Computed values

krypton [Fm-3m, cubic] / rVV10 / volume 42.3 Å³ per atom
Sc4SiTe3 [Pm-3m] / GAM / density of states within about 0.2 eV of the Fermi level 0.481 states/eV per atom / shear modulus (Hill average) 31.74 GPa / Young's modulus (Hill average) 80.92 GPa / elastic constant C11 141.5 GPa / elastic constant C12 18.98 GPa / elastic constant C44 19.77 GPa
ZrTaSn2S8 [P2/m], +1.2% biaxial strain in the (100) plane / r²SCAN+D3(BJ) / longest distance from Ta to its first shell of neighbours 2.497 Å / strain normal to the (100) plane -1.105 %
vanadium(IV) oxide [Fm-3m, cubic] / DFT (r2SCAN) / density 5.245 g/cm³ / mean distance to the nearest neighbour 2.043 Å / lattice constant a 4.718 Å / mean distance from the V site to its 8 nearest neighbours 2.043 Å [experiment: VO2 (P21/c): density = 4.65 g/cm³ (specific gravity)]
Ca4Se3 [R-3m], +0.5% biaxial strain in the (11-20) plane / DFT-PBEsol / density of states within about 0.2 eV of the Fermi level 0.224 states/eV per atom / energy relative to the unstrained cell 0.329 meV/atom / mean in-plane stress, positive in tension 0.408 GPa
xenon [Im-3m, cubic], 1 GPa / r²SCAN+D4 / calculated band gap 6.97 eV [experiment: Xe (solid): band gap = 9.3 eV (solid, at zero pressure)]
strontium zinc telluride SrZn2Te3 [P-3m1, trigonal] / WC / volume 26.8 Å³ per atom
yttrium scandium indium nitride YSc3In2N6 [Amm2, orthorhombic], -3.6% (001) biaxial strain / rSCAN / volume 12.0 Å³ per atom
Ag2Au4GaInMg4 [P2/m, monoclinic] / PET-OMat-S (machine-learned potential) / volume 18.4 Å³ per atom
strontium ruthenium zinc oxide Sr2RuZnO6 [I4/m, tetragonal] / WC / net moment 0.20 μB per atom
V-Mo compound V7Mo2 [C2/m, monoclinic], 2 GPa / DFT (r2SCAN) / longest distance from V to its first shell of neighbours 3.042 Å / change in volume -0.932 %
tungsten(IV) selenide [P-6m2, hexagonal], 2 GPa / rev-vdW-DF2 (remark: doubtful) / hole mass (harmonic mean over directions) 1.137 m_e [experiment: WSe2 (2H (Bernal-stacked) bilayer, P63/mmc): hole mass = 0.38 m_e (few layers, 2 layers, scanning SET compressibility)]
Ag-Cu-Sn compound AgCu5Sn2 [Pmm2, orthorhombic] / hybrid DFT (HSE06) (remark: doubtful: it includes the strain energy of another functional's geometry) / energy of formation -0.03 eV per atom
alpha-CF4 [C2/c], at 8 GPa / r²SCAN+D3(BJ) / calculated band gap 11.45 eV
NiAl2 [C2/m], +1.5% biaxial strain in the (100) plane / DFT (r2SCAN) / calculated band gap 0.00 eV
scandium hafnium nitride Sc3HfN4 [Cmmm, orthorhombic], uniaxial strain ∥ [001]: -3% / DFT-PBEsol / density of states within about 0.2 eV of the Fermi level 0.137 states/eV per atom / energy relative to the unstrained cell 14.50 meV/atom / uniaxial stress, positive in tension -13.79 GPa
Al5AsGaP5 [P3m1, trigonal] / MS2 (remark: doubtful: it includes the strain energy of another functional's geometry) / energy of formation -0.68 eV per atom
Ir-Ni-Cu compound IrNi3Cu2 [P-3m1, trigonal] / DFT-PBEsol / volume 11.4 Å³ per atom
Co2Cu3NiAl6 [Pm] / PET-OMat-S (machine-learned potential) / energy of formation -0.42 eV per atom
chalcopyrite cadmium silicon diarsenide, uniaxial strain ∥ [001]: +2% / DFT (r2SCAN) / mean electron mass 0.07 electron masses
carbon dioxide-III, 4 GPa / r²SCAN+D3(BJ) / volume 11.3 Å³ per atom [experiment: CO2 (Pa-3) at ambient pressure: volume = 14.82 Å³/atom (150 K, diffraction)]
Co-Ni-Au-In compound CoNi2AuIn2 [P-4m2, tetragonal] / MACE-MPA-0 (machine-learned potential) (remark: not the ground state) / volume 16.1 Å³ per atom
sodium barium niobium oxide Na2BaNb2O7 [I4/mmm, tetragonal] / DFT (r2SCAN) / mean electron mass 0.46 electron masses
yttrium nickel boride YNi2B2 [Fddd, orthorhombic], uniaxial strain ∥ [001]: -2% / DFT (r2SCAN) / volume 12.2 Å³ per atom